First-principles data

According to non-SCC DFTB (tight binding), 21R-silicon carbide (uniaxial strain ∥ [0001]: +3%) has an energy relative to the unstrained cell of 10.13 meV/atom and a uniaxial stress, positive in tension of 6.474 GPa. At the PBE+U level, ordered CuTe0.5Se0.5 (P-6m2, No. 187) shows a density of states within about 0.2 eV of the Fermi level of 0.545 states/eV per atom and a mean Fermi velocity of 6.561 10⁵ m/s. As measured, unstrained C (diamond, Fd-3m) has an electronic permittivity of 5.66 (square of optical refractive index) and a refractive index of 2.4173 (at 589 nm, 298 K). As measured, unstrained C (graphite, P63/mmc) has a size of the birefringence of 0.5 (single crystal). According to DFT (LDA), 4H-carbon (uniaxial strain ∥ [0001]: -0.8%) has a mean electronic relative permittivity of 5.756, a long-wavelength refractive index (mean over directions) of 2.399 and a birefringence (extraordinary less ordinary index) of 0.026. At the rev-vdW-DF2 level, LuYAl2O6 (Fm-3m) (at 8 GPa) shows a volume of 10 Å³/atom. In the lab, MnAu (body-centred tetragonal, c/a < 1, P4/mmm) shows an ordered moment of 4.2 μB (for Mn). According to DFT-PBE, the Mn-Au compound MnAu (Pm-3m, No. 221) (remark: not the ground state) has a density of states within about 0.2 eV of the Fermi level of 0.636 states/eV per atom, a mean Fermi velocity of 5.959 10⁵ m/s, a spin polarisation near the Fermi level of -51.09 % and a largest spin moment on one atom of 3.728 μB. According to DFT-r2SCAN, BC3V6 (Amm2, No. 38) (using the Nb6BC3 cell parameters) has a density of states within about 0.2 eV of the Fermi level of 0.530 states/eV per atom. According to DFT-PBE, ordered InP0.5Sb0.5 (P3m1, No. 156) (remark: without LO-TO splitting) has a highest zone-center phonon frequency of 279 cm-1. At the DFT-PBE level, Ge3SSeTe (Cm, No. 8) (+4.5% shear deformation between [010] and [001]) shows a mean distance to the nearest neighbour of 2.606 Å, a shortest distance from S to its first shell of neighbours of 2.504 Å and a longest distance from S to its first shell of neighbours of 2.624 Å. At the DFT-PBE level, the iron thallium telluride Fe3TlTe3 (P63/m, No. 176) shows a density of states within about 0.4 eV of the Fermi level of 0.655 states/eV per atom, a spin polarisation near the Fermi level of 37.19 % and a largest spin moment on one atom of 2.162 μB. At the DFT-PBE level, the Rh-Co-Al compound RhCoAl2 (C2/m, No. 12) (remark: not the ground state) shows a density of states within about 0.2 eV of the Fermi level of 0.748 states/eV per atom, a mean Fermi velocity of 3.726 10⁵ m/s, a spin polarisation near the Fermi level of -10.13 % and a largest spin moment on one atom of 0.663 μB. At the DFT-PBEsol level, ordered AlSb0.25As0.75 (P-43m, No. 215) ((001) biaxial strain, ε = +0.75%) shows an energy relative to the unstrained cell of 0.834 meV/atom and a mean in-plane stress, positive in tension of 0.743 GPa. According to DFT-PBE, Ni5Zn2Al3 (P4/mmm) has a formation energy of -0.5 eV/atom. According to DFT-PBE, the Nb-Li compound NbLi (Pm-3m, No. 221) has a density of states within about 0.2 eV of the Fermi level of 0.663 states/eV per atom and a mean Fermi velocity of 4.694 10⁵ m/s. According to MACE-MPA-0 (machine-learned potential), half-Heusler ScNiSb (F-43m) has a bulk modulus of 120 GPa. According to DFT-PBEsol, a sheet of SeTeTi has a mean in-plane Young's modulus of the sheet of 15.84 N/m. At the GFN1-xTB (tight binding) level, ordered In0.5Ga0.5N (Cm, No. 8) shows a volume of 15 Å³/atom. At the MACE-MPA-0+D3(BJ) (machine-learned potential) level, 4H-ZnS (P63mc) (started as P63mc (form 2)) shows an energy relative to the P63mc (form 1) structure of 2.95 meV/atom. According to DFT-PBEsol, O8Si3Zr (C2, No. 5) has a formation energy of -2.9 eV/atom. According to rev-vdW-DF2, ordered Sn0.2Ge0.8S0.2Te0.8 (R3m, No. 160) ((0001) biaxial strain, ε = +1.6%) has a lattice constant a of 4.259 Å, a lattice constant c of 52.50 Å, a density of 5.750 g/cm³, a mean distance to the nearest neighbour of 2.852 Å, a shortest distance from Te to its first shell of neighbours of 2.869 Å and a longest distance from Te to its first shell of neighbours of 3.214 Å. As measured, unstrained CsF (Fm-3m) has a band gap of 10.0 eV. According to HSE06@PBE, NaCl-type cesium fluoride ((001) biaxial strain, ε = +2%) has a computed band gap of 7.3 eV. According to DFT-r2SCAN, ordered TiSi0.5Ge0.5 (P-6m2, No. 187) ((0001) biaxial strain, ε = -1.6%) has a volume of 17 Å³/atom. At the DFT-PBE level, ordered In0.25Ga0.25Sc0.5N (R3m, No. 160) (+3% biaxial strain parallel to (0001), zero out-of-plane strain) shows a mean electron effective mass of 0.18 m_e. At the PBEsol0 level, Sc2Ge2Se2S3 (P3m1) (+1% biaxial strain in the (0001) plane, other dimensions held) (remark: doubtful: it includes the strain energy of another functional's geometry) shows an energy relative to the unstrained cell of 10.45 meV/atom. At the PET-OMat-S (machine-learned potential) level, Sm2CuS4 (I4/mmm) shows an elastic constant C11 of 159.4 GPa, an elastic constant C12 of 42.54 GPa, an elastic constant C13 of 53.78 GPa, an elastic constant C33 of 142.2 GPa and an elastic constant C44 of -14.77 GPa. According to BLYP, the gallium carbide GaC (P63/mmc, No. 194) has a density of states within about 0.2 eV of the Fermi level of 0.413 states/eV per atom. According to PBE+D3(BJ), SnReS3Se (P3m1) (-1.5% biaxial strain in the (0001) plane) has a density of states within about 0.4 eV of the Fermi level of 0.458 states/eV per atom, an energy relative to the unstrained cell of 6.268 meV/atom and a mean in-plane stress, positive in tension of -3.251 GPa. At the DFT-r2SCAN level, ordered Pd2Ge0.75Si0.25 (Pmm2, No. 25) shows a volume of 15 Å³/atom. In the lab, InTe (I4/mcm) shows a bulk modulus of 28.7 GPa (high-pressure diffraction). According to DFT (LDA), InTe (indium monotelluride) (R3m, No. 160) has a bulk modulus of 31 GPa. According to DFT-PBEsol, the hafnium vanadium niobium nitride Hf2VNbN4 (P-6m2, No. 187) (using the Hf2TaNbN4 cell parameters) has a density of states within about 0.2 eV of the Fermi level of 0.457 states/eV per atom. Experimentally, FeAs2 (Pnnm) has a volume of 15.19 Å³/atom (diffraction). According to vdW-DF, FeAs2 (iron diarsenide) (Pnnm, No. 58) has a volume of 17 Å³/atom. At the DFT-r2SCAN level, the vanadium telluride V2Te3 (P-31c, No. 163) shows a net magnetic moment of 0.8 μB/atom. According to GW (G₀W₀@PBE), Al3PAs2 (P3m1) has a computed band gap of 2.0 eV.